First-principles data

compound, symmetry, system, theory, computed band gap [eV], measured
Lu2CdO4, #227, -, HSE06, 3.83, -
BaIrZn2, #63, -, r2SCAN, 0.00, -
Sr5Ga6O14, #14, start: r²SCAN, GW (G₀W₀@r2SCAN), 5.63, -
Cd5TeS4, Cm, -, HSE06, 1.26, "CdS0.8Te0.2 (alloy): optical gap = 2.0 eV (film, direct allowed transition, Tauc plot)"
cubic antiperovskite Sr3SbN, -, -, HSE06, 0.97, "band gap = 1.15 eV (powder, diffuse reflectance)"
pyrite-type CdS2, -, -, HSE06, 2.22, -
Na2Zn2W2O9, #165, -, HSE06, 4.33, -
Zr4Ta2C5, R-3m, -, r2SCAN, 0.00, -
Ag3Ge5P6, #217, -, HSE06, 0.93, "band gap = 0.76 eV (single crystal, p-type)"
Ag3TiTe4, #215, -, r2SCAN, 0.00, -
K2Ti2O5, #12, -, HSE06, 5.04, -
Li2MgSiO4, Pc, -, HSE06, 6.90, -
Sb2S, P21/m, -, r2SCAN+D4, 0.00, -
LiIn2S3Br, #166, -, HSE06, 2.71, -
Mo7(AsF6)F42, #71, -, HSE06+D3, 1.17, -
CaV2O6, #12, -, r2SCAN, 3.20, -